W₇Nb₂C₈O₂(01-12) slab [R3m] / r2SCAN meta-GGA (remark: perhaps lowered by a distortion) / surface energy γ 3.11 J m⁻²
SnTiF₆ [P2₁3] / r2SCAN meta-GGA / density 3.60 g/cm3 / E_coh per atom 4.84 eV per atom
Mo₂HgCaO₈ [P-1] / r2SCAN+rVV10 / formation energy from the elements -2.20 eV per atom
CdSb₂O₆ [P4₂/mnm] / HSE06 hybrid DFT / theoretical VBM–CBM gap 1.93 eV; vs expt.: CdSb2O6 (P-31m): optical gap 3.48 eV (at an unstated temperature, from a diffuse-reflectance Tauc plot, on a powder)
scandium oxysulphide [P6₃/mmc] / HSE06 hybrid DFT / theoretical direct gap Eg^dir 3.76 eV / density 3.80 g/cm3 / E_hull (compound itself excluded from the hull) -24 meV/atom
SnTi₂O₆ [Imma] / r2SCAN+U / bulk elastic modulus 187 GPa
HfPbS₃ [Pnma] / r2SCAN+rVV10 / magnetic moment per atom 0.00 μB per atom
NaGe₂₈MoTe₆Se₂₄ [P1] / r2SCAN meta-GGA (remark: the magnetic order is undecided) / max. atomic moment 2.09 Bohr magnetons / volume magnetization μ0M 0.02 T / energetic preference for ferromagnetism over the lowest-lying alternative ordering 0.0 meV per magnetic atom
Ga₃La₃Sb₂O₁₂ [Ia-3d] / r2SCAN meta-GGA / density 6.16 g/cm3 / E_coh per atom 5.44 eV per atom
Pb₂Rh₃Sc₂ [P4/mmm] / r2SCAN meta-GGA / atomic volume 19.8 Å³/atom
WTaHfC₃ [P6₃mc] / r2SCAN meta-GGA / density 14.34 g/cm3 / E_coh per atom 8.10 eV per atom / DOS at the Fermi level 0.345 per eV per atom
W₂ScCuO₈(010) slab [C2/c] / r2SCAN meta-GGA / IP 4.97 eV